Simulation summary

V4Al2Mg2LiRbSi16O48 (space group P-1, no. 2) | r²SCAN | net spin moment: 0.00 μ_B/atom
PtPdGe2 (space group P21/m, no. 11) | r²SCAN | density: 11.37 g cm⁻³ | E_hull (compound itself excluded from the hull): -9 meV per atom | cohesive energy: 4.85 eV/atom | DOS at EF: 0.26 per eV per atom
SnCaN2 (space group R-3m, no. 166) | HSE | computed minimum direct energy gap: 2.90 eV; vs measured: band gap 2.3 eV (UV-vis diffuse reflectance)
AgAu4 (space group I4/m), (121) surface | r²SCAN | surface energy: 0.88 J m⁻²
Mg7Cd8Zn16SnTe32 (space group P-42m) | HSE | net spin moment: 0.00 μ_B/atom
Al2AgNaO4 (space group Pc, no. 7) | r2SCAN+rVV10 | formation enthalpy: -2.48 eV/atom
Y7CaGe8Te24 (space group R3, no. 146) | r2SCAN+rVV10 | G: 13 GPa | Young's modulus: 34 GPa
Cu3SrO4 (space group Pm-3n, no. 223) | r2SCAN+U | net spin moment: 0.00 μ_B/atom
InLaSb (space group P4/nmm, no. 129) | r2SCAN+rVV10 | G: 21 GPa | Young's modulus: 56 GPa
CuZn2Al3O8 (space group R-3m) | r²SCAN | average volume per atom: 9.6 Å^3/atom
Ba3Rb2Si4Te4O24 (space group R-3, no. 148) | r2SCAN+rVV10 | formation enthalpy: -2.24 eV/atom
OsRuSi4 (space group Cmce, no. 64) | HSE | computed minimum direct energy gap: 1.31 eV | computed Eg (with SOC): 1.20 eV
IrBaGe3 (space group I4mm, no. 107), neutral point defect V_Ba | r²SCAN | vacancy-induced change in total magnetic moment: 0.00 μB
GeSi19C20 (010) (space group Pm, no. 6) | HSE06, as a correction to r2SCAN+rVV10 | E_vac − EC (HSE06): 3.06 eV
Mn2Fe7Si3 (space group P-1), (100) surface | r²SCAN | surface energy: 1.75 J m⁻²
BiTa3O9 (space group P-3m1) | r²SCAN | G: 42 GPa | Young's modulus: 106 GPa